TaRh2Al5 (I4/mmm) / PET-OMat-S (machine-learned potential) / lowest optical phonon at the zone centre (negative if imaginary) 105.6 cm⁻¹
V₁₀FeCo (I4/mmm, tetragonal) / SevenNet-0 (machine-learned potential) / energy of formation -0.08 eV/atom
Y₄BiSb₃ (Cmmm, orthorhombic), at 4 gigapascals / HSE06 / calculated band gap 0.00 eV
HfZrSnSe₆ (R3, rhombohedral) / rev-vdW-DF2 / density of states within about 0.4 eV of the Fermi level 0.268 states/eV per atom
K₇In₅Sb₄O₁₆ (P2, monoclinic) / r2SCANh / calculated band gap 1.16 eV
In₅GaP₆ (P3m1, trigonal), ε_biax = +1% in the (0001) plane / GFN1-xTB (tight binding) / volume 26.1 Å³/atom
Ba3HfTi2O9 (Amm2), -0.75% biaxial strain in the (010) plane / r2SCAN / volume 13.4 Å³/atom
C20H20F6O4PS12 (P-1), at 0.5 GPa / HSE06+D3(BJ) / volume 11.3 Å³/atom; vs experiment: C20H20F6O4PS12 (P-1) at ambient pressure: volume 12.20 Å³/atom (293 K, diffraction)
RuF₂Cl₂ (Cmmm, orthorhombic), fixed RuF₂Br₂ cell / rVV10 / mean distance to the nearest neighbour 2.106 Å / mean distance from the Cl site to its 2 nearest neighbours 2.437 Å
dihafnium selenide (P6₃/mmc, hexagonal) / optB88-vdW / calculated band gap 0.00 eV
Hf₃TaSn₂ (P3̄m1, trigonal) / PET-OMAD-S (machine-learned potential) / elastic constant C44 28.04 GPa / Poisson's ratio (Hill average) 0.366 / longitudinal speed of sound in a polycrystal 3.706 km/s / transverse speed of sound in a polycrystal 1.702 km/s / elastic Debye temperature 209.5 K
Ta4Nb5 (I4/mmm) / WC / density of states within about 0.2 eV of the Fermi level 1.415 states/eV per atom
α-tungsten trioxide (P4/ncc, tetragonal), under uniaxial strain of +1.2% in the [100] direction / B3LYP / calculated band gap 2.08 eV; vs experiment: unstrained WO3 (P21/c): band gap 2.7 eV (indirect)
barium titanium sulfide (Pm3̄m, cubic) / r2SCAN / bulk modulus 80 GPa; vs experiment: BaTiS3 (P63/mmc): bulk modulus 55.4 GPa (powder, synchrotron XRD in a diamond anvil cell)
LuTeSe2O (P4/nmm) / MACE-MPA-0 (machine-learned potential) / volume 22.9 Å³/atom
Ti₂CrN₃ (I4/mmm, tetragonal), ε_biax = -1.5% in the (001) plane / PBEsol / lattice constant a 2.910 Å / lattice constant c 12.52 Å / density 5.946 g/cm³ / mean distance to the nearest neighbour 2.024 Å / shortest distance from Ti to its first shell of neighbours 1.989 Å / longest distance from Ti to its first shell of neighbours 2.191 Å